First-principles data

When Se at an interstitial site (Se_i) in orthorhombic B3Ni4 is calculated with DFT (r2SCAN), the change in total cell magnetisation on addition of one selenium atom is 0.00 Bohr magnetons. We ran DFT (r2SCAN) on the HgPPd5(101) surface (#123) and found that its surface energy is 1.35 J/m^2. We ran DFT (r2SCAN) on Sc4SiSe3 (I4/mmm) and found that its mass density is 4.52 g/cm3, its energy above the convex hull of competing phases is 3 meV per atom, its cohesive energy of the solid is 5.17 eV/atom and its DOS(E_F) is 0.41 per eV per atom. We ran r2SCAN+rVV10 on Ba4Pt (P2/m) (remark: the magnetic order is undecided) and found that its net magnetization is 0.08 Bohr magnetons per atom. When the orthorhombic C3Cr7(112) surface (non-spin-polarized) is calculated with DFT-PBEsol, the surface energy is 3.57 J/m^2. When Ge2O5Rb2 (#15) is calculated with hybrid DFT (HSE06), the E_f is -1.78 eV/atom. We ran r2SCAN+rVV10 on NZnZr3 (#63) and found that its mean atomic volume is 17.0 Å³/atom. We ran an optimally tuned hybrid (PBE-based) on K2Te2Zn (#72) and found that its tuned SR EXX fraction is 40.5 % and its ⟨r²⟩ − ⟨r⟩² of the Wannier function used for tuning is 3.01 Å². We ran hybrid DFT (HSE06) on Ga2O7Si2 (#15) and found that its calculated smallest direct gap is 5.94 eV and its calculated band gap with SOC is 5.94 eV. We ran DFT (r2SCAN) on FeHf15N8 (#44) and found that its mean atomic volume is 15.1 Å³/atom. When V2Sb (P4/nmm) is calculated with DFT (r2SCAN), the mass density is 6.70 g/cm3, the energy above the convex hull of competing phases is 200 meV per atom, the cohesive energy of the solid is 4.04 eV/atom and the DOS(E_F) is 0.60 per eV per atom. When Nb2Fe3Co (P63/mmc) (element: Fe) is calculated with r2SCAN, contact part, the contact contribution to the magnetic hyperfine field at the Fe site is 19.0 T. When Ag2O7W2 (#2) is calculated with hybrid DFT (HSE06), the calculated E_g is 2.86 eV. Measurements on GdGe2Mn2 (I4/mmm) find an ordered moment of 7 μB (polycrystal, for Gd, 5 K, hot-neutron powder diffraction) and a saturation moment per atom of 0.62 μB (tetragonal ThCr2Si2-type, 5 K, vibrating sample magnetometry). We ran DFT (r2SCAN) on GdGe2Mn2 (#139) (remark: the magnetic order is undecided) and found that its site magnetic moment (max.) is 7.16 Bohr magnetons, its net magnetization is 0.00 T, its spin polarization ratio at the Fermi energy (absolute value) is 0.00 % and its min(E_non-FM) − E_FM is -51 meV per magnetic atom. When CdHg2S2Se (#36) is calculated with the study of doping limits (r2SCAN+rVV10, against HSE06's band edges), the upper limit of the Fermi level under n-type doping, measured down from the CBM is -0.66 eV, the Fermi-level limit for hole doping, measured upward from the top of the valence band is 0.09 eV and the minimum of the electron and hole doping limits is -0.66 eV. Experiment gives CoO3Ti (R-3) a density of 5 g/cm³. When CoO3Ti (#161) is calculated with DFT (r2SCAN), the mass density is 5.05 g/cm3, the energy above the convex hull of competing phases is 25 meV per atom and the cohesive energy of the solid is 6.04 eV/atom. When Ba8LaO24Zr7 (#221) is calculated with r2SCAN0, the mass density is 6.19 g/cm3 and the energy above the convex hull of competing phases is 81 meV per atom. When As3SbSi2Zn2 (#5) is calculated with DFT (r2SCAN), the shear modulus μ is 44 GPa and the tensile modulus is 110 GPa. We ran an estimate of Ce³⁺'s light (r2SCAN+U ΔSCF and a learned potential's force constants) on Sr3Ga2O6 (R-3) (site: Sr2) (remark: in a strongly distorted host) and found that its estimated Stokes shift for trivalent cerium is 0.42 eV and its estimated FWHM of each of the two Ce³⁺ emission bands at 300 K is 260 meV. When Ni5YZn7 (#44) is calculated with DFT (r2SCAN), the K_0 is 132 GPa. In experiments on Bi2MoO6 (Pca21), the density is 8.25 g/cm³ (γ, koechlinite, X-ray density). We ran r2SCAN+rVV10 on Bi2MoO6 (Pca21) and found that its mass density is 8.36 g/cm3, its energy above the convex hull of competing phases is -32 meV per atom and its cohesive energy of the solid is 4.94 eV/atom. When Br6Cs2RbY (#225) is calculated with an estimate of Ce³⁺'s light (r2SCAN+U ΔSCF and a learned potential's force constants, scaled to measurement), the estimated Ce³⁺ 5d–4f photoluminescence (PL) energy is 3.42 eV. We ran r2SCANh on TlGa15N16 (Im-3m) and found that its E_f is -0.06 eV/atom. When the (33-1) surface of Ni5Ge3 (C2/c) (no spin) is calculated with DFT (r2SCAN), the surface energy is 1.47 J/m^2.